Simulation summary

As measured, YPO4 (I41/amd) has a = 6.885, c = 5.982 Å. r²SCANh gives xenotime YPO4 in I41/amd a lattice constant a of 6.892 Å and a lattice constant c of 6.012 Å. revPBE predicts that pyrochlore Y2Ti2O7 in Fd-3m (remark: the highest of several) has a LO phonon at Γ of 683 cm⁻¹. When Nb5Ga3 (I4/mcm) is measured, a = 10.306, c = 5.07 Å (W5Si3 type). r²SCAN predicts that tetragonal Nb5Ga3 in I4/mcm has a lattice constant a of 10.319 Å and a lattice constant c of 5.053 Å. In experiments on TeI4 (I41/amd), a = 16.12, c = 11.2 Å (tetragonal, X-ray diffraction). optB86b-vdW gives TeI4 in I41/amd a lattice constant a of 16.842 Å and a lattice constant c of 11.721 Å. In the lab, GdPt2 (Fd-3m) shows a volume of 18.54 Å³/atom (diffraction). RPBE gives cubic Laves phase GdPt2 a volume of 19.6 Å³/atom. PBE0 predicts that TmNi2B2C in I4/mmm has an energy of formation of -0.50 eV/atom. When LuVO4 (I41/amd) is measured, the volume is 12.80 Å³/atom (298 K, diffraction). revPBE+D3 predicts that zircon LuVO4 has a volume of 12.9 Å³/atom. When Li2IrO3 (C2/m) is measured, the ordered moment is 0.4 μB (for Ir, 5.9 K, neutron powder diffraction). rev-vdW-DF2 predicts that alpha-Li2IrO3 in C2/m has a spin moment of Ir of 0.51 μB. rVV10 gives orthorhombic Ba3Er2P4S16 in Pbcn (remark: 4f levels left out) a calculated band gap of 2.19 eV. Experimentally, ZnCr2Se4 (Fd-3m) has a saturation moment per atom of 0.8571 μB (spinel, 2 K, magnetisation). B3LYP gives ZnCr2Se4 in Fd-3m a net moment of 0.86 μB/atom. In experiments on KCN (Fm-3m), the formation enthalpy is -27.12 kcal/mol, or -0.392 eV/atom (298 K). r²SCAN0 predicts that orthorhombic KCN in Pmmn has an energy of formation of -0.37 eV/atom. BLYP gives trigonal Ba3MgNb2O9 in P-3m1 an energy of formation of -3.05 eV/atom. Measurements on SrCd2Sb2 (P-3m1) find a = 4.709, c = 7.822 Å (diffraction). HSE06+D3 predicts that trigonal SrCd2Sb2 in P-3m1 has a lattice constant a of 4.660 Å and a lattice constant c of 7.656 Å. PBE gives Lu in P63/mmc a net moment of 0.00 μB/atom. r²SCAN+D4 predicts that cubic Gd2O3 has a spin moment of Gd of 6.86 μB. Experiment gives CaMg2Bi2 (P-3m1) a = 4.724, c = 7.651 Å (173 K, diffraction). vdW-DF2 gives trigonal CaMg2Bi2 in P-3m1 a lattice constant a of 4.863 Å and a lattice constant c of 7.919 Å. HSE06 gives Heusler Pd2TiSn an energy of formation of -0.73 eV/atom. HSE06, corrected for spin-orbit coupling predicts that Tl2Cu2SnS4 in Ibam has a calculated least direct gap of 1.61 eV. SCAN gives GaBr3 in P21/c a calculated band gap of 3.73 eV. r²SCAN+D3 gives trigonal Cs2HfF6 in P-3m1 (remark: without LO-TO splitting) a top optical phonon of 584 cm-1. In the lab, CaF2 (Fm-3m) shows a C44 of 33.9 GPa (293 K) and a C66 of 33.8 GPa (fluorite, single crystal). B3LYP gives fluorite CaF2 an elastic constant C33 of 162 GPa, an elastic constant C44 of 31.8 GPa and an elastic constant C66 of 31.8 GPa. optB86b-vdW predicts that CeCoIn5 in P4/mmm has a spin moment of Ce of 0.74 μB and a spin moment of Co of 0.01 μB. PBE+D3 gives dwornikite (NiSO4·H2O) (remark: D3 may have made this false; in its own antiferromagnetic order) a net moment of 0.00 μB/atom. In experiments on CdSe (P63mc), the zone-centre LO phonon is 213 cm⁻¹ (wurtzite, A1, Raman). r²SCAN predicts that wurtzite CdSe in P63mc has a highest phonon at Γ with LO-TO splitting of 203 cm⁻¹.